Calculated properties

CaAl2Cu4 in I4/mmm, tetragonal, cell parameters taken from CaMg2Cu4 by HSE06 -> computed band-gap energy 0.00 eV
ordered Ga0.5Al0.5O in R-3m, rhombohedral, +2.4% strain along [1-100], no Poisson relaxation by r²SCAN+D4 -> computed band-gap energy 0.00 eV
VCuAl in P4/nmm, tetragonal by WC -> computed band-gap energy 0.00 eV
ordered HfSn0.5Ge0.5O4 in Cmm2, orthorhombic by HSE06 -> computed band-gap energy 4.33 eV
Rb4HCl2Br in P2/m, monoclinic by GW (G0W0@HSE06) -> computed band-gap energy 6.32 eV
C4Te6 in P2_1/c, monoclinic by HSE06+D3(BJ) -> computed band-gap energy 0.96 eV
In2C3 in C2/m, monoclinic by HSE06 -> computed band-gap energy 0.00 eV
BaAu2SiSe4 in I222, orthorhombic by DD-r²SCANH -> computed band-gap energy 2.03 eV
Hf2TiGeC4 in P3m1, trigonal by HSE06 -> computed band-gap energy 1.64 eV
scandium(III) telluride in Immm, orthorhombic by revPBE0 -> computed band-gap energy 1.38 eV
AgGaTe2 in I-42d by SCAN+rVV10 -> computed band-gap energy 0.48 eV [measured: band gap 1.32 eV]
HfTiSi2O8 in C222, -0.75% uniaxial strain along [010] by DD-PBE0 -> computed band-gap energy 4.77 eV